DFT results

Np (neptunium) [P4/nmm], +3% biaxial strain in the (001) plane by GGA-PBEsol (remark: without LO-TO splitting) => highest zone-center phonon 128 cm-1
YCoMn [Pmma] by GGA-PBEsol (remark: without LO-TO splitting) => highest zone-center phonon 352 cm-1
MgZrPd [P-62m] by SevenNet-l3i5 (machine-learned potential) (remark: without LO-TO splitting) => highest zone-center phonon 270 cm-1
MgLaNi2P2 [P-3m1] by SevenNet-l3i5 (machine-learned potential) (remark: without LO-TO splitting) => highest zone-center phonon 306 cm-1
ordered Mg0.25Zn0.75Po [P-43m] by GGA-PBEsol (remark: without LO-TO splitting) => highest zone-center phonon 242 cm-1
cubic perovskite lanthanum titanium trioxide by PET-OMat-S (machine-learned potential) (remark: without LO-TO splitting) => highest zone-center phonon 610 cm-1 [measured: LaTiO3 (Pnma): highest zone-centre phonon = 655 cm⁻¹ (300 K, polarized micro-Raman)]
In3Al3P4As2 [P3m1] by GFN1-xTB (tight binding) (remark: without LO-TO splitting) => highest zone-center phonon 408 cm-1
Sc4Ag2CuAl [R-3m] by HSE (remark: without LO-TO splitting) => highest zone-center phonon 282 cm-1
Nb3Al4 [I4/mmm] by PET-OMAD-S (machine-learned potential) (remark: without LO-TO splitting) => highest zone-center phonon 317 cm-1
Nb2MnFeIr2Al2 [P-4m2] by LDA (remark: without LO-TO splitting) => highest zone-center phonon 365 cm-1
CrIr2Ge [Fm-3m] by GGA-PBEsol (remark: without LO-TO splitting) => highest zone-center phonon 244 cm-1
Ru6CoAu [Pm-3] by SevenNet-l3i5 (machine-learned potential) (remark: without LO-TO splitting) => highest zone-center phonon 238 cm-1
Ga3BN2As2 [Pm] by MACE-MPA-0 (machine-learned potential) (remark: without LO-TO splitting) => highest zone-center phonon 557 cm-1
Cd3Hg2STe4 [R3m] by PET-OMat-S (machine-learned potential) (remark: without LO-TO splitting) => highest zone-center phonon 227 cm-1
Mn2Li3Au3 [Pmmm] by r²SCAN (remark: not the ground state; without LO-TO splitting) => highest zone-center phonon 411 cm-1
CaNiO3 [Pm-3m] by HSE12s (remark: without LO-TO splitting) => highest zone-center phonon 590 cm-1
Mg8S3O2SeTe2 [Pmm2] by SevenNet-l3i5 (machine-learned potential) (remark: doubtful: it relaxed to a cell whose proportions differ from the given one's by over 8%; without LO-TO splitting) => highest zone-center phonon 462 cm-1
ZrAgAl [P-62m] by GGA-PBEsol (remark: without LO-TO splitting) => highest zone-center phonon 320 cm-1
Ta5Cr4Mo [P4/mmm] by HSE (remark: without LO-TO splitting) => highest zone-center phonon 301 cm-1
Ti3Co2Al3 [P-62m] by PET-OMat-S (machine-learned potential) (remark: without LO-TO splitting) => highest zone-center phonon 366 cm-1
CuNCO [Cm] by rVV10 (remark: without LO-TO splitting) => highest zone-center phonon 2167 cm-1
BaNbN2O8 [P-3m1] by MACE-MPA-0 (machine-learned potential) (remark: without LO-TO splitting) => highest zone-center phonon 1018 cm-1
cubic antiperovskite Sr3SiO [Pm-3m] by MACE-MPA-0 (machine-learned potential) (remark: without LO-TO splitting) => highest zone-center phonon 250 cm-1
ordered Cd0.25Hg0.75S0.5Te0.5 [R3m] by Stillinger-Weber (force field) (remark: without LO-TO splitting) => highest zone-center phonon 328 cm-1